Formula; Space group; Functional; Average volume per atom [Å3/atom]; measured
α-Ti; P63/mmc; DFT (LDA); 16.1; volume = 17.64 Å³/atom (diffraction)
AlGaNAs; P3m1, trigonal; DFT (r2SCAN); 16.5; -
Al2Ga2As3Sb; Pmm2, orthorhombic; DFT (PBEsol); 24.2; -
beta-Si3N4; P63/m; non-SCC DFTB (tight binding); 10.5; volume = 10.39 Å³/atom (150 K, diffraction)
Ca15SrBa2; C2/m, monoclinic; DFT (PBE); 44.9; -
Cr3B4; Immm, orthorhombic; MACE-MPA-0 (machine-learned potential); 7.9; volume = 8.20 Å³/atom (diffraction)
RhRu; C2/m, monoclinic; DFT (PBEsol); 13.4; -
AlN; Fm-3m; PW91; 8.5; AlN (P63mc): volume = 10.43 Å³/atom (diffraction)
Ga2In2Sb3P; Fmm2, orthorhombic; DFT (PBEsol); 29.1; -
In4PAs3; Cm, monoclinic; DFT (PBE); 28.8; -
BaSrBiCl; P4/mmm; DFT (r2SCAN); 38.4; -
CdAgPO4; Cmcm; MACE-MPA-0 (machine-learned potential); 13.1; -
FeScBi2O6; R3, rhombohedral; DFT (LDA); 12.6; -
ScGa2Al3N6; C2/m; MACE-MPA-0+D3(BJ) (machine-learned potential); 9.2; -
Cd5SeTe4; R3m, rhombohedral; DFT (PBEsol); 32.6; -
hexagonal diamond tin; P63/mmc, hexagonal; DFT (PBEsol); 34.6; Sn (I41/amd): volume = 27.06 Å³/atom (298 K, diffraction)